Calculated properties

r²SCAN run on NiGa₄ intermetallic [I4/mmm, No. 139] finished: enthalpy of formation = -0.1 eV/atom
r²SCAN run on Os₂GeSi₂ [Pbcn, No. 60] finished: enthalpy of formation = -0.3 eV/atom
GGA-PBEsol run on calcium tungsten oxide (Ca₃WO₆) [R3̄, No. 148] finished: V/N = 14 A^3/atom; vs experiment: Ca3WO6 (P21/c): volume = 12.91 Å³/atom (diffraction)
r²SCAN run on iridium silicide (Ir₅Si₄) [P1̄, No. 2], (100) surface finished: surface energy = 1.5 J m⁻²
r2SCAN+rVV10 run on cobalt telluride (CoTe₃) [Pnnm, No. 58], (100) surface, no spin finished: surface energy = 0.6 J m⁻²
r2SCAN+rVV10 run on ZrSeS [P3̄1m, No. 162] finished: calculated density = 4.59 g cm⁻³, energy relative to competing phases = 34 meV per atom, E_coh per atom = 5.55 eV/atom
r2SCAN+rVV10 run on Rb2AgVTe4 [Fddd] finished: magnetic moment per atom = 0.0 μB per atom
r²SCAN run on K₃Cu₂Au₁₁ intermetallic [Immm, No. 71] finished: magnetic moment per atom = 0.0 μB per atom
HSE06 (on a learned potential's structures, which DFT didn't relax again where its forces were small, with any size correction from that potential's own relaxations, and in HSE06's lattice) run on lutetium aluminum oxide (Lu₃Al₅O₁₂) [Ia3̄d, No. 230], ion: Cu, by: interstitial, directions: 1 finished: HSE06 migration barrier of interstitial Cu along the lowest-energy path = 0.51 eV
a search for surface states (r2SCAN) run on Mg₃Be₈Al₆Ge₂N₁₆ [P3̄m1, No. 164] finished: calculated band gap narrowing due to unoccupied surface states = 0.00 eV, calculated band gap narrowing due to occupied surface states = 0.00 eV, calculated part of the energy gap Eg taken up by surface states = 0.00 eV
r²SCAN run on ZnWN2 [R3m] finished: lowest antisite pair formation energy = 6.16 eV
r²SCAN run on Sc₂Fe₃Co intermetallic [P6₃/mmc, No. 194] finished: bulk elastic modulus = 123 GPa
r2SCAN+rVV10 run on K₃Cu(CN)₄ [R3c, No. 161] finished: V/N = 18 A^3/atom
r2SCAN+rVV10 run on ordered ZnBeSe₀.₅S₁.₅ [P2₁, No. 4] finished: calculated density = 3.88 g cm⁻³, E_coh per atom = 3.91 eV/atom
r2SCAN+rVV10 run on Bi₃₁MoAs₁₆SeS₃₁ [Pm, No. 6] (remark: the magnetic order is undecided) finished: magnetic moment per atom = 0.0 μB per atom
r²SCAN run on titanium molybdenum nitride (Ti₂MoN₃) [P3̄m1, No. 164] finished: enthalpy of formation = -1.4 eV/atom